{"compound": "TiTaZnC", "space_group": "R3m", "method": "GGA-PBEsol", "elastic constant C13 [GPa]": 102.1, "elastic constant C33 [GPa]": 240.9, "elastic constant C44 [GPa]": 74.15, "Drude plasma energy (mean over directions) [eV]": 4.034, "Drude plasma energy (in the basal plane) [eV]": 4.170, "Drude plasma energy (along c) [eV]": 3.747}
{"compound": "CdHgS2", "space_group": "P-4m2", "method": "r²SCAN", "highest zone-centre vibration of the computed cell [cm⁻¹]": 284.3, "energy of mixing from CdS and HgS in the F-43m structure [meV/atom]": 3.189}
{"compound": "monoclinic V₂MnS₆", "space_group": "C2/m, No. 12", "method": "MVS", "density of states within about 0.2 eV of the Fermi level [states/eV per atom]": 0.563, "spin polarisation near the Fermi level [%]": 27.09, "largest spin moment on one atom [μB]": 3.194}
{"compound": "triclinic PtZr₃S₄Se₂Te₂", "space_group": "P1, No. 1", "method": "r2SCAN+D3(BJ)", "bulk modulus [GPa]": 30}
{"compound": "NaBiS2", "space_group": "R-3m", "system": "on the lattice of NaBiSe2", "method": "GGA-PBEsol", "lowest optical phonon at the zone centre (negative if imaginary) [cm⁻¹]": 63.08, "mean electronic relative permittivity": 8.468, "long-wavelength refractive index (mean over directions)": 2.910}
{"compound": "hexagonal magnesium diboride", "method": "GGA-PBEsol", "elastic constant C33 [GPa]": 255.0, "elastic constant C44 [GPa]": 74.78, "highest zone-centre vibration of the computed cell [cm⁻¹]": 759.0, "Poisson's ratio (Hill average)": 0.186, "longitudinal speed of sound in a polycrystal [km/s]": 10.77, "transverse speed of sound in a polycrystal [km/s]": 6.689, "measured": "Poisson's ratio = 0.183 (ceramic, resonant ultrasound spectroscopy)"}
{"compound": "monoclinic Pb₄S₂SeTe", "space_group": "Cm, No. 8", "method": "HSE12s+SOC", "computed band gap [eV]": 0.2}
{"compound": "orthorhombic carbon dioxide", "space_group": "Pnma, No. 62", "system": "at p = 3 GPa", "method": "r2SCAN+D3(BJ)", "volume [Å³ per atom]": 12, "measured": "CO2 (Pa-3) at ambient pressure: volume = 14.82 Å³/atom (150 K, diffraction)"}
{"compound": "monoclinic Zn₄SeS₂Te", "space_group": "Cm, No. 8", "system": "uniaxial strain ε = +3.6% along [100]", "method": "GGA-PBEsol", "remark": "without LO-TO splitting", "top optical phonon [cm⁻¹]": 288}
{"compound": "La2Cu2In", "space_group": "Immm", "method": "PET-OMat-S (machine-learned potential)", "lowest optical phonon at the zone centre (negative if imaginary) [cm⁻¹]": 76.97}
{"compound": "trigonal Ta₃HfCN₃", "space_group": "P3m1, No. 156", "method": "SevenNet-l3i5 (machine-learned potential)", "shear modulus (Hill average) [GPa]": 130.7, "Young's modulus (Hill average) [GPa]": 346.4, "elastic constant C11 [GPa]": 499.6, "elastic constant C12 [GPa]": 245.7, "elastic constant C13 [GPa]": 235.7, "elastic constant C33 [GPa]": 534.5}
{"compound": "orthorhombic SnPb₄S₃Se₂", "space_group": "Imm2, No. 44", "method": "r²SCAN", "volume [Å³ per atom]": 27}